Calculated properties

## anti-K2NiF4-type Ca4As2O
GGA-PBEsol results
crystal density: 3.488 g/cc
mean nearest-neighbour (NN) spacing: 2.551 angstrom
lattice parameter along the a axis: 4.509 angstrom
lattice parameter c: 15.28 angstrom
average nearest-neighbor distance at the 2-coordinate Ca site: 2.514 angstrom
lab value: a = 4.537 Å

## Ni2RuIrZr2Si4 (space group C222)
PET-OMat-S (machine-learned potential) results
E_f: -0.81 eV per atom

## cesium-I
GGA-PBE results
volume per atom: 117.1 Å3/atom
lab value: volume 110.45 Å³/atom (5 K, diffraction)

## Ta3SeI7 (space group P63mc), at 2 GPa
B3LYP results
calculated bandgap: 1.71 eV